DFT results

r²SCAN gives As-site Sn (Sn(As)) (6-fold site) in PtLa2As2 (#194) (site fraction 1/12) a lattice constant a of 4.385 angstrom, a c of 15.46 angstrom, an average nearest-neighbor distance at the 6-coordinate dopant site of 3.216 angstrom and a relative change in volume per atom of 1.140 %.
r2SCAN+rVV10 gives Si-site Cu (Cu(Si)) in X1-Lu2SiO5 (site fraction 1/4) a computed width of the largest electronic gap close to EF of 3.559 eV and a computed energy gap between occupied and unoccupied states of 0.456 eV. Experiment gives undoped Lu2SiO5 (C2/c) an optical gap of 6.6 eV (8 K).